DFT results

Calculations on SrPd2As2 in I4/mmm (+3% biaxial strain in the (001) plane, other dimensions held) with r2SCAN yield an E(ε) − E(0) of 19.63 meV/atom and an average in-plane normal stress (+ tensile, − compressive) of 5.022 GPa.
Calculations on TiSiN2O in Cc (+2.4% biaxial strain in the (001) plane) with PBEsol yield a calculated E_g of 2.4 eV.
With r2SCAN+D4, we obtain for rhombohedral Sb2Se3 in R-3m an average volume per atom of 27 Å^3/atom. In the lab, Sb2Se3 (Pnma) shows a volume of 27.09 Å³/atom (diffraction).
Calculations on Ga2InAlAs4 in P3m1 with PBEsol yield a density of 4.999 g/cc, a mean nearest-neighbour (NN) spacing of 2.479 angstrom, a lattice parameter a of 4.071 angstrom, a length of lattice vector c of 13.44 angstrom and an average of the 4 shortest interatomic distances from the As site of 2.504 angstrom.
Calculations on IrGe in Pnma (biaxially strained by +0.5% in the (001) plane) with optB88-vdW yield an average DOS within approximately ±0.2 eV of the Fermi level of 0.582 states/eV per atom, an E(ε) − E(0) of 0.753 meV/atom and an average in-plane normal stress (+ tensile, − compressive) of 1.377 GPa.
Calculations on Zn2HfTiO6 in C2/m with PBEsol yield a calculated lowest direct band-gap energy E_dir of 2.448 eV.
With PET-OMAD-S+D3(BJ) (machine-learned potential), we obtain for Zn5SSe2Te2 in Imm2 a softest optical mode frequency at q = 0 (negative if unstable) of 40.47 cm-1.
With MACE-MPA-0 (machine-learned potential), we obtain for RhTi5Al6 in P4/mmm an elastic stiffness coefficient c44 of 115.6 GPa, a ν (Hill average) of 0.269, a longitudinal sound speed in the polycrystalline material of 7.135 km/s, a transverse wave speed c_T in a polycrystalline solid of 4.013 km/s and a Debye temperature from elastic constants of 530.1 K.
Calculations on Pb2NbTiO6 in P4/mmm with SevenNet-l3i5 (machine-learned potential) yield an average volume per atom of 13 Å^3/atom.
Calculations on ZrNbRu2Si2 in Pm (biaxially strained by -1% in the (010) plane) with PBEsol yield an average DOS within approximately ±0.4 eV of the Fermi level of 0.587 states/eV per atom, an E(ε) − E(0) of 2.311 meV/atom and an average in-plane normal stress (+ tensile, − compressive) of -2.655 GPa.
With HSE06@PBE, we obtain for MgZnO2 in Pmn2_1 (under an applied pressure of 5 GPa) a calculated lowest direct band-gap energy E_dir of 3.791 eV. When MgZnO2 (alloy, P63mc) is measured, the band gap is 4.5 eV (film).
With PBE, we obtain for enargite (Cu3AsS4) (biaxially strained by -0.5% in the (001) plane) a lattice parameter a of 7.446 angstrom, a b-axis lattice constant of 6.464 angstrom, a length of lattice vector c of 6.219 angstrom, a density of 4.370 g/cc, a mean nearest-neighbour (NN) spacing of 2.287 angstrom and a shortest Cu nearest-neighbour distance of 2.287 angstrom. Experimentally, Cu3AsS4 (Pmn21) has a = 7.399, b = 6.428, c = 6.145 Å (single crystal, 293 K, single-crystal XRD, on the paper's own axes). Experimentally, unstrained Cu3AsS4 (enargite, Pmn21) has a density of 4.45 g/cm³ (specific gravity).
Calculations on HfV2TiO8 in Cmm2 (on the lattice of HfNb2TiO8) with PBEsol yield an average DOS within approximately ±0.4 eV of the Fermi level of 0.405 states/eV per atom, a degree of spin polarisation around E_F of 95.64 % and a largest on-site spin moment of 0.990 μ_B.
With revPBE, we obtain for PtPdSi2 in Pmn2_1 (uniaxial [100] strain of +2.4%, laterally clamped) an average DOS within approximately ±0.2 eV of the Fermi level of 0.255 states/eV per atom, an E(ε) − E(0) of 5.253 meV/atom and a uniaxial tensile stress (negative in compression) of 4.458 GPa.
Calculations on Zr3Si3N8 in R3 with PET-OMAD-S (machine-learned potential) yield an average volume per atom of 12 Å^3/atom.
Calculations on FeNi3B4 in Pm with r2SCAN yield a density of states at the Fermi energy of 0.339 states/eV per atom, a degree of spin polarisation around E_F of -21.07 % and a largest on-site spin moment of 1.640 μ_B.